Simulation summary

Task: estimate the PET-OMat-S (machine-learned potential) result for orthorhombic Si2 Ti1 Zr1 (space group Pmc21).
Answer: volume per atom 16.5 Å3/atom

Q: What does DFT-PBEsol give for monoclinic Al1 Bi2 F1 O4 (space group C2/m)?
A: The volume per atom is 14.5 Å3/atom.

Task: estimate the DFT (LDA) result for tetragonal Ag2 Al2 La1 (space group I4/mmm).
Answer: volume per atom 20.3 Å3/atom

Task: estimate the WC result for orthorhombic Ag2 Na2 S4 Ti1 (space group C222).
Answer: volume per atom 22.8 Å3/atom

Task: estimate the DFT-HSE06 result for orthorhombic Al1 As2 B4 Sb3 (space group Imm2) (uniaxial strain ε = +0.75% along [001]).
Answer: volume per atom 18.0 Å3/atom

Q: What does BEEF-vdW give for orthorhombic Mn2 Ta1 Ti4 V3 (space group Amm2) (uniaxial strain ε = +2% along [100])?
A: The volume per atom is 14.8 Å3/atom.

Task: estimate the DFT (LDA) result for rhombohedral Ga2 In2 Se3 Te1 (space group R3m).
Answer: volume per atom 27.3 Å3/atom

Q: What does DFT-r2SCAN give for L12 FePd3 (space group Pm-3m) (at 2.5 GPa)?
A: The volume per atom is 14.2 Å3/atom.

Q: What does DFT-r2SCAN give for rhombohedral Al1 O2 Pt1 (space group R-3m)?
A: The volume per atom is 10.4 Å3/atom.

Task: estimate the DFT-PBEsol result for rhombohedral N3 W1 Y1 (space group R3c) (at 5 GPa).
Answer: volume per atom 11.7 Å3/atom

Task: estimate the PET-OMAD-S (machine-learned potential) result for Cd3In2GaP3Se3 (space group Cm).
Answer: volume per atom 25.6 Å3/atom

Task: estimate the DFT-PBEsol result for triclinic Bi1 O5 Pb1 V1 (space group P-1) (uniaxial strain ε = -1.5% along [001]).
Answer: volume per atom 15.8 Å3/atom

Task: estimate the SevenNet-l3i5 (machine-learned potential) result for tetragonal Mo1 Si1 Y1 (space group P4/nmm).
Answer: volume per atom 20.1 Å3/atom

Task: estimate the DFT-PBEsol result for zircon-type yttrium vanadate.
Answer: volume per atom 13.1 Å3/atom
Experiment gives it a volume of 13.28 Å³/atom (diffraction).

Q: What does AM05 give for quaternary Heusler VFeCoSi?
A: The volume per atom is 10.9 Å3/atom.

Q: What does DFT-HSE06 give for Sr3In2As4 (space group C2/m)?
A: The volume per atom is 30.6 Å3/atom.

Q: What does DFT-PBEsol give for orthorhombic Nb1 Pt1 (space group Amm2) (uniaxial strain ε = +1% along [001])?
A: The volume per atom is 16.2 Å3/atom.

Q: What does r2SCAN+SOC give for monoclinic F2 K3 N4 Rb1 (space group Cm) (at 5 GPa)?
A: The volume per atom is 16.7 Å3/atom.

Task: estimate the HSEsol result for orthorhombic Nb6 Ti1 Zr2 (space group Fmmm) (at 9 GPa).
Answer: volume per atom 17.4 Å3/atom

Task: estimate the PET-OMAD-S (machine-learned potential) result for MgHgSi2P4 (space group I-4).
Answer: volume per atom 20.8 Å3/atom

Q: What does DFT-PBEsol give for Rh2AlSi2 (space group C2/m)?
A: The volume per atom is 14.3 Å3/atom.

Task: estimate the DFT-HSE06 result for tetragonal Ag1 La1 O1 (space group P4/nmm).
Answer: volume per atom 21.7 Å3/atom

Task: estimate the rVV10 result for rhombohedral titanium nitride bromide (TiNBr) (space group R-3m).
Answer: volume per atom 16.6 Å3/atom
Measurements on TiNBr (Pmmn) find a volume of 18.26 Å³/atom (diffraction).

Task: estimate the LAK result for HfPd2Al (space group P4/mmm).
Answer: volume per atom 16.7 Å3/atom

Task: estimate the DFT-r2SCAN result for orthorhombic Au1 Pd1 Rh1 Zr1 (space group Pmmm) (uniaxial strain ε = -0.8% along [010]).
Answer: volume per atom 16.2 Å3/atom

Q: What does SCAN give for B2 RhIn?
A: The volume per atom is 16.4 Å3/atom.
In experiments on RhIn (Pm-3m), the volume is 16.32 Å³/atom (diffraction).

Task: estimate the WC result for hexagonal As5 Nb6 P1 (space group P-62m).
Answer: volume per atom 17.0 Å3/atom

Task: estimate the PET-OMat-S (machine-learned potential) result for PdAuIn2 (space group Immm).
Answer: volume per atom 19.4 Å3/atom

Task: estimate the DFT-PBEsol result for AlBSb2 (space group P-4m2).
Answer: volume per atom 23.2 Å3/atom

Q: What does PET-OMat-S (machine-learned potential) give for bixbyite gallia (at 4.5 GPa)?
A: The volume per atom is 10.2 Å3/atom.
Experimentally, Ga2O3 (C2/m) at ambient pressure has a volume of 10.44 Å³/atom (273 K, diffraction).

Task: estimate the DFT-PBEsol result for tetragonal B1 Li1 O4 Sn1 (space group I-4).
Answer: volume per atom 11.1 Å3/atom

Task: estimate the DFT-PBEsol result for NiAs-type niobium(II) sulfide.
Answer: volume per atom 15.1 Å3/atom
When it is measured, the volume is 15.42 Å³/atom (diffraction).